Simulation summary

r2SCAN meta-GGA predicts that lithium zinc phosphide (Li4ZnP2) (space group #166) has a volume per atom of 18 Å³ per atom.
r2SCAN meta-GGA gives MgCdZnHgTe4 (space group #25) (uniaxial strain ∥ [010]: +2%) a volume per atom of 33 Å³ per atom.
PET-MAD-S 1.6 (machine-learned potential) gives Hf2ZrTaW4Si4 (space group #38) a volume per atom of 16 Å³ per atom.
MACE-MPA-0 (machine-learned potential) predicts that K2S5 (dipotassium pentasulfide) (space group #12) has a volume per atom of 27 Å³ per atom. In the lab, K2S5 (P212121) shows a volume of 26.66 Å³/atom (diffraction).
r2SCAN meta-GGA predicts that TiNb2 (space group Cmcm) (+2% biaxial strain in the (100) plane) has a volume per atom of 18 Å³ per atom.
GGA-PBEsol gives the Hf-Pd-Hg compound HfPdHg2 (space group #123) a volume per atom of 19 Å³ per atom.
r2SCAN meta-GGA gives Heusler FeCo2Ge (space group Fm-3m) (-3% biaxial strain in the (110) plane) a volume per atom of 11 Å³ per atom.
HSE06 hybrid DFT gives ScBi2SeS3Cl (space group Cm) (+1.5% biaxial strain in the (001) plane) a volume per atom of 26 Å³ per atom.
MACE-MPA-0 (machine-learned potential) predicts that Ru2Pt2Ni5 (space group C2/m) has a volume per atom of 13 Å³ per atom.
rev-vdW-DF2 gives palladium lead sulfide (PdPbS4) (space group #10) a volume per atom of 20 Å³ per atom.
DFT-LDA predicts that silver gold antimonide (AgAu3Sb) (space group #15) has a volume per atom of 18 Å³ per atom.
GGA-PBEsol predicts that BaLaNiBiO6 (space group #8) has a volume per atom of 13 Å³ per atom.
PET-OMat-S (machine-learned potential) predicts that Ti5Pb3 (space group P63/mcm) (+1.2% uniaxial strain along [0001]) has a volume per atom of 20 Å³ per atom.
GGA-PBEsol gives the Ba-Mg-La-Fe compound BaMg2LaFe (space group #123) ((001) biaxial strain, ε = +2%) a volume per atom of 28 Å³ per atom.
r2SCAN meta-GGA predicts that Ta4AlW5 (space group P4/mmm) (-1.2% biaxial strain in the (100) plane) has a volume per atom of 16 Å³ per atom.
GGA-PBEsol predicts that lanthanum scandium gallium nitride (LaSc6GaN8) (space group #12) has a volume per atom of 12 Å³ per atom.